Computed values

DFT-HSE06 predicts that trigonal NaInBr₄ (P3m1) (uniaxially strained by -0.5% along [112̄0]) has a calculated band gap of 0.47 eV.
PET-MAD-S 1.6 (machine-learned potential) predicts that TaNbBi2O10 (Pm) has a volume of 15.0 Å³ per atom.
DFT-HSE06 gives orthorhombic KScHf₂O₆ (Amm2) a calculated smallest direct gap of 5.505 eV.
WC predicts that a sheet of BiAsTa2O4S4 (on the lattice of BiPTa2O4S4) (remark: doubtful) has an ionization potential of 6.22 eV.
MACE-MPA-0+D3(BJ) (machine-learned potential) predicts that tetragonal Sr₆PbSnO₂ (P4/mmm) (uniaxially strained by +2% along [100]) has a volume of 27.0 Å³ per atom.
Experiment gives BN (F-43m) at ambient pressure a volume of 5.91 Å³/atom (diffraction). rev-vdW-DF2 predicts that hexagonal BN (boron nitride) (P6̄m2) (P = 1.5 GPa) has a volume of 8.5 Å³ per atom.
DFT (LDA) gives monoclinic Zn₂GaAl₃O₈ (Cm) (uniaxially strained by +3% along [010]) (remark: doubtful) a hole mass (harmonic mean over directions) of 1.457 m_e.
In experiments on SiO2 (amorphous), the electronic permittivity is 2.25. PBE+D3(BJ) predicts that SiO2 (I41/amd) has a mean electronic relative permittivity of 3.264.